[PBEsol0] InSb (indium(III) antimonide), under an applied pressure of 4 GPa: calculated smallest valence-to-conduction band gap at the same k-point = 1.272 eV; vs expt.: InSb (F-43m) at ambient pressure: band gap 0.16 eV
[PBE0@PBE] c-boron arsenide: calculated smallest valence-to-conduction band gap at the same k-point = 4.731 eV; vs expt.: smallest direct gap 4.12 eV (zinc blende, 300 K, spectroscopic ellipsometry)
[HSE06@PBE] MgZnO2 (magnesium zinc oxide) in P-6m2, +2% (0001) biaxial strain, out-of-plane dimension fixed: calculated smallest valence-to-conduction band gap at the same k-point = 3.685 eV; vs expt.: MgZnO2 (alloy, P63mc): band gap 4.5 eV (film)
[PBEsol+SOC] Ba1 Ga1 Ge1 H1 in P3m1: calculated smallest valence-to-conduction band gap at the same k-point = 0.190 eV
[rSCAN] K2AuP (potassium gold phosphide) in Cmcm: calculated smallest valence-to-conduction band gap at the same k-point = 1.139 eV
[DFT-HSE06] B3 beryllium telluride, under an applied pressure of 6 GPa: calculated smallest valence-to-conduction band gap at the same k-point = 4.388 eV; vs expt.: BeTe (F-43m) at ambient pressure: smallest direct gap 4.2 eV
[GW (G0W0@PBEsol)] zinc-blende ZnS in F-43m, at 2.5 GPa: calculated smallest valence-to-conduction band gap at the same k-point = 3.501 eV; vs expt.: ZnS (sphalerite, F-43m) at ambient pressure: band gap 3.54 eV (298 K)
[HSE06@PBE] In2AlN3 in P-3m1, +2.4% uniaxial strain along [0001]: calculated smallest valence-to-conduction band gap at the same k-point = 1.904 eV
[GFN1-xTB (tight binding)] diamond (carbon): calculated smallest valence-to-conduction band gap at the same k-point = 6.040 eV; vs expt.: smallest direct gap 7.3 eV (diamond)
[HSE03] 2H-silicon carbide in P6_3mc, under an applied pressure of 3 GPa: calculated smallest valence-to-conduction band gap at the same k-point = 4.858 eV; vs expt.: SiC (3C, F-43m) at ambient pressure: smallest direct gap 6.0 eV (298 K)
[DFT (LDA)] Li2O (lithia) in Fm-3m: calculated smallest valence-to-conduction band gap at the same k-point = 5.846 eV
[HSEsol] cuprite (dicopper oxide): calculated smallest valence-to-conduction band gap at the same k-point = 2.087 eV; vs expt.: band gap 2.1 eV (298 K)
[HSE03] rutile stannic oxide, -1.5% (001) biaxial strain, out-of-plane dimension fixed: calculated smallest valence-to-conduction band gap at the same k-point = 2.819 eV; vs expt.: unstrained SnO2 (tetragonal, P42/mnm): band gap 3.6 eV
[DFT-PBEsol] GaBPSb in P3m1, +1.5% biaxial strain in the (0001) plane: calculated smallest valence-to-conduction band gap at the same k-point = 0.615 eV
[PBE0] CdZnTe2 (cadmium zinc telluride) in P-4m2: calculated smallest valence-to-conduction band gap at the same k-point = 2.508 eV
[HSE06@PBE] rhombohedral perovskite potassium niobium oxide, -2.25% (0001) biaxial strain, out-of-plane dimension fixed: calculated smallest valence-to-conduction band gap at the same k-point = 4.500 eV
[HSE06@PBE] NaCl (table salt): calculated smallest valence-to-conduction band gap at the same k-point = 6.473 eV; vs expt.: band gap 8.5 eV (NaCl structure, approximate value)
[PBE0@PBE] ZnGeN2 (zinc germanium nitride) in R-3m, biaxial ε_∥ = -2.4%, (0001) plane: calculated smallest valence-to-conduction band gap at the same k-point = 3.155 eV; vs expt.: unstrained ZnGeN2 (Pna21): band gap 3.4 eV (direct)
[rSCAN] hexagonal diamond silicon: calculated smallest valence-to-conduction band gap at the same k-point = 1.356 eV; vs expt.: Si (phase not stated): smallest direct gap 3.4 eV (4.2 K, at Γ point)
[BLYP] rhombohedral aluminum trifluoride, biaxial ε_∥ = +1.5%, (0001) plane (remark: doubtful): calculated smallest valence-to-conduction band gap at the same k-point = 7.140 eV; vs expt.: unstrained AlF3 (R-3c): band gap 11.0 eV (approximate value)
[revTPSS] GaAl2N3 (gallium aluminum nitride) in I4/mmm, under uniaxial strain of +1% in the [100] direction: calculated smallest valence-to-conduction band gap at the same k-point = 3.394 eV; vs expt.: GaAl2N3 (alloy, P63mc): band gap 4.87 eV (film, optical transmittance and reflectance)
[PBE0] B2 rubidium bromide, constrained to the CsBr lattice: calculated smallest valence-to-conduction band gap at the same k-point = 5.739 eV; vs expt.: unstrained RbBr (NaCl structure, Fm-3m): band gap 7.2 eV
[HSE06@PBE] cubic cesium silver bismuth chloride: calculated smallest valence-to-conduction band gap at the same k-point = 3.923 eV
[GW (G0W0@PBE)] GaP (gallium(III) phosphide), under an applied pressure of 2 GPa: calculated smallest valence-to-conduction band gap at the same k-point = 2.875 eV; vs expt.: GaP (F-43m) at ambient pressure: smallest direct gap 2.77 eV (E0 transition)